First-principles data

When trigonal Ga<sub>2</sub>BP<sub>3</sub> [P3m1] (under uniaxial strain of +2.4% in the [0001] direction, other dimensions fixed) is calculated with GW (G₀W₀@HSE06) (remark: doubtful: the k-points may have missed a band edge, or a crossing of bands), the calculated bandgap energy is 1.81 eV.
We ran DD-RSH-CAM on trigonal Ba<sub>2</sub>SrSb<sub>2</sub> [P-3m1] (in the Ba<sub>2</sub>SrBi<sub>2</sub> lattice) and found that its calculated bandgap energy is 0.97 eV.
We ran HSE06+D3(BJ) on triclinic WSeCl<sub>4</sub> [P-1] (in the WSCl<sub>4</sub> lattice) and found that its calculated bandgap energy is 2.25 eV.
When hexagonal TaC [P-62m] is calculated with HSE12, the calculated bandgap energy is 0.00 eV.
When trigonal ZrSiC<sub>2</sub> [P3m1] ((0001) plane strained biaxially by +2.4%, remaining dimensions unchanged) is calculated with DFT-PBEsol, the calculated bandgap energy is 1.00 eV.
We ran GW (G₀W₀@r2SCAN) on orthorhombic AlIn<sub>2</sub>N<sub>3</sub> [Imm2] and found that its calculated bandgap energy is 1.50 eV.
We ran DFT-HSE06 on monoclinic YTaO<sub>4</sub> [P2/c] (in the LaTaO<sub>4</sub> lattice) and found that its calculated bandgap energy is 5.64 eV. In the lab, YTaO4 (P2/c) shows an optical gap of 5.1 eV (at an unstated temperature, from absorption and luminescence, on a powder).
We ran r2SCANh on orthorhombic AlGaO<sub>2</sub> [Imm2] and found that its calculated bandgap energy is 3.76 eV.
When MgGeO3 [Pmma] is calculated with DD-RSH-CAM, the calculated bandgap energy is 5.53 eV. When MgGeO3 (Pbca) is measured, the optical gap is 5.68 eV (polycrystal, 295 K, diffuse reflectance).
We ran CAM-B3LYP on trigonal YAgSe<sub>2</sub> [P3m1] and found that its calculated bandgap energy is 5.32 eV.
We ran HSEsol on tetragonal SrZrN<sub>2</sub> [P4/nmm] and found that its calculated bandgap energy is 2.23 eV.
We ran DFT-HSE06 on rhombohedral Ag<sub>3</sub>AuSe<sub>2</sub> [R-3c] and found that its calculated bandgap energy is 0.96 eV. Experimentally, Ag3AuSe2 (I4132) has a band gap of 0.9 eV (powder, diffuse reflectance).
When tetragonal TiPt<sub>5</sub>P [P4/mmm] (strained +1.5% in shear between [110] and [001]) is calculated with DFT-HSE06, the calculated bandgap energy is 0.00 eV.
When cubic MgZn<sub>3</sub>O<sub>4</sub> [P-43m] (at a pressure of 4 GPa) is calculated with DD-r2SCANH, the calculated bandgap energy is 3.97 eV. When MgZn3O4 (alloy, P63mc) is measured, the band gap is 3.83 eV (film, optical absorption).
When orthorhombic La<sub>3</sub>Y<sub>3</sub>Hg<sub>3</sub>Mg<sub>2</sub>Al [Imm2] is calculated with HSEsol, the calculated bandgap energy is 0.00 eV.
When rhombohedral BaLa<sub>2</sub>Co [R3m] is calculated with PBEsol+DMFT, the calculated bandgap energy is 0.00 eV.
When tetragonal Al<sub>4</sub>CN<sub>2</sub>O [I-42m] (at a pressure of 9 GPa) is calculated with DFT-r2SCAN, the calculated bandgap energy is 2.47 eV.
We ran PBEsol+SOC on monoclinic RhCuTe<sub>4</sub> [P2/m] (under uniaxial strain of +1.6% in the [100] direction) and found that its calculated bandgap energy is 0.00 eV.
We ran DFT-HSE06 on trigonal Cd<sub>3</sub>HgSe<sub>2</sub>Te<sub>2</sub> [P3m1] and found that its calculated bandgap energy is 0.55 eV.
We ran optB88-vdW on tetragonal CsCaSb [P4/nmm] (in the CsSrSb lattice) and found that its calculated bandgap energy is 1.30 eV.
When hexagonal BaBr<sub>2</sub> (under uniaxial strain of -3% in the [1-100] direction) is calculated with DFT-PBEsol, the calculated bandgap energy is 3.71 eV.
When tetragonal WFe<sub>3</sub>Si<sub>2</sub> [P4/mmm] (under uniaxial strain of +1.5% in the [100] direction, other dimensions fixed) is calculated with DFT-HSE06, the calculated bandgap energy is 0.00 eV.
When rhombohedral K<sub>3</sub>Cu<sub>3</sub>P<sub>2</sub> [R-3m] (at a pressure of 1 GPa) is calculated with LMBJ, the calculated bandgap energy is 1.71 eV.
We ran DFT-PBEsol on tetragonal InVO<sub>4</sub> [I4<sub>1</sub>/amd] and found that its calculated bandgap energy is 2.57 eV.
When rhombohedral NbAs [R3m] (in the ZrAs lattice) is calculated with DFT-HSE06, the calculated bandgap energy is 0.00 eV. When unstrained NbAs (I41md) is measured, the band gap is 0 eV (metallic, no gap).
When cubic BaSrNb<sub>2</sub>O<sub>6</sub> [Fm-3m] is calculated with TM, the calculated bandgap energy is 0.00 eV.
When cubic VFeCoGe [F-43m] (in the VFeCoSi lattice) is calculated with DFT-PBEsol, the calculated bandgap energy is 0.00 eV.
We ran DFT-PBEsol on orthorhombic Ba<sub>4</sub>N<sub>2</sub>Se [Cmcm] (remark: doubtful: the gap is so narrow that the bands may be crossed or inverted) and found that its calculated bandgap energy is 0.10 eV.
When rhombohedral In<sub>2</sub>Ga<sub>2</sub>Al<sub>3</sub>N<sub>7</sub> [R3m] is calculated with DFT-r2SCAN, the calculated bandgap energy is 1.01 eV.
We ran DFT (LDA) on hexagonal WReS<sub>4</sub> [P-6m2] and found that its calculated bandgap energy is 0.00 eV.
We ran HISS on orthorhombic AgAuCuVTe<sub>4</sub> [P222] and found that its calculated bandgap energy is 1.10 eV.
We ran DFT-r2SCAN on monoclinic NaHgI<sub>3</sub> [C2/m] and found that its calculated bandgap energy is 1.90 eV.